DFT results

compound; symmetry; system; measured; method; remark; result
Sr2HfTiO6; Amm2; -; -; PBEsol; without LO-TO splitting; highest zone-center phonon frequency 781 cm-1
germanium monoselenide (GeSe); -; two-dimensional crystal, +1.5% biaxial strain in its plane; -; LDA; -; ionization energy 4.7 eV
cesium sodium scandium chloride (Cs2NaScCl6); P4/mmm; at 8 GPa; -; LDA; -; mean electron effective mass 1.38 m_e
LiBiNb2O6; P4/mmm; -; -; HSE03; -; theoretical band gap 0.0 eV
MgCr2O4; Fd-3m; -2.4% uniaxial strain along [111]; unstrained MgCr2O4 (Fd-3m): volume = 10.33 Å³/atom (diffraction); SCAN; not the ground state; volume 10 Å³/atom
manganese metagermanate (MnGeO3); R3c; -; -; LDA; -; net magnetic moment 0.0 μB/atom
CaBe2As2; P-3m1; -1% uniaxial strain along [0001]; -; PBEsol; -; "energy relative to the unstrained cell 0.781 meV/atom; uniaxial stress, positive in tension -1.357 GPa"
Hg3S2Se; P3m1; -; -; SevenNet-l3i5 (machine-learned potential); -; "elastic constant C44 11.29 GPa; Poisson's ratio (Hill average) 0.373; longitudinal speed of sound in a polycrystal 2.961 km/s; transverse speed of sound in a polycrystal 1.335 km/s; elastic Debye temperature 147.0 K"
molybdenum ditelluride (MoTe2); -; two-dimensional crystal, +1% biaxial strain in its plane; -; Stillinger-Weber (force field); -; lowest optical phonon at the zone centre (negative if imaginary) 116.9 cm⁻¹
Al4AsP3; P-43m; -; -; PBE; -; "elastic constant C44 59.52 GPa; Poisson's ratio (Hill average) 0.253; Vickers hardness (empirical estimate) 6.986 GPa; longitudinal speed of sound in a polycrystal 7.255 km/s; transverse speed of sound in a polycrystal 4.174 km/s; elastic Debye temperature 495.9 K"
Rb2PbCuBr6; Fm-3m; -; -; PBEsol; -; volume 32 Å³/atom
Nd2O2Se; P-3m1; -2% biaxial strain in the (0001) plane; -; r2SCAN; -; largest spin moment on one atom 2.683 μB
M'-YTaO4; P2/c; -1% biaxial strain in the (100) plane; -; PBEsol; -; "longest distance from Ta to its first shell of neighbours 2.193 Å; strain normal to the (100) plane 0.677 %"
ZrSnS3Se; P3m1; at 6 GPa; -; PET-OMAD-S+D3(BJ) (machine-learned potential); -; volume 19 Å³/atom
NaLaZr2O6; Pmma; +2.4% biaxial strain in the (010) plane; -; r2SCAN; -; theoretical band gap 4.1 eV
anatase-type zirconium oxide; I4_1/amd; +1% biaxial strain in the (001) plane; unstrained ZrO2 (P21/c): volume = 11.72 Å³/atom (diffraction); PBEsol; -; volume 14 Å³/atom
ordered Mg0.25Zn0.75S; Pm; -; -; PBEsol; -; mean electron effective mass 0.19 m_e
BiSbSeTe2; R3m; +2.4% uniaxial strain along [0001], other dimensions held; -; LDA; doubtful: the gap is so narrow that the bands may be crossed or inverted; theoretical smallest direct gap 0.109 eV
Fe6Co6PtNi; P4mm; +1% biaxial strain in the (100) plane, other dimensions held; -; PBE; -; "mean distance to the nearest neighbour 2.471 Å; shortest distance from Ni to its first shell of neighbours 2.487 Å; longest distance from Ni to its first shell of neighbours 2.494 Å"
SnSiO4; F-43m; -; -; AM05; -; bulk modulus 103 GPa
Co2ZrO5; Cmcm; -; -; PBE+U; -; net magnetic moment 0.0 μB/atom
ordered Ge0.75Si0.25O2; P2/m; +1.6% biaxial strain in the (010) plane; -; PBEsol; -; mean electron effective mass 0.27 m_e
YInGa2O6; P-3m1; -; -; PBEsol; without LO-TO splitting; highest zone-center phonon frequency 677 cm-1
FeNi3S8; R-3; -; -; PET-OMat-S (machine-learned potential); -; volume 14 Å³/atom
K2Mn2O3; P2_1/c; -0.75% biaxial strain in the (100) plane; -; PBE; -; "largest spin moment on one atom 4.339 μB; energy relative to the unstrained cell 0.629 meV/atom; mean in-plane stress, positive in tension -0.741 GPa"
Hf2Ti2CN3; Pmm2; -; -; MACE-MPA-0 (machine-learned potential); -; bulk modulus 274 GPa
copper(I) vanadate (Cu3VO4); I-42m; -; -; r2SCAN+SOC; -; hole mass (harmonic mean over directions) 1.860 m_e
ordered ZnS0.5Te0.5; P6_3mc; P3m1 order with 50% unlike pairs; -; Stillinger-Weber (force field); -; energy relative to the P3m1 order with 25% unlike pairs 4.547 meV/atom
WMoSe4; -; sheet, +2.25% uniaxial strain in its plane, at right angles to a shortest lattice vector, other dimensions held; -; GFN1-xTB (tight binding); without LO-TO splitting; highest zone-center phonon frequency 304 cm-1
Ge5C7; P3m1; -3% biaxial strain in the (0001) plane; -; rVV10; -; "density of states within about 0.4 eV of the Fermi level 0.145 states/eV per atom; energy relative to the unstrained cell 27.01 meV/atom; mean in-plane stress, positive in tension -12.59 GPa"
Cs2AuCl4; I4/mmm; -; -; PBEsol; -; volume 32 Å³/atom
ZrSSe; -; two-dimensional crystal; -; SCAN; -; ionization energy 6.9 eV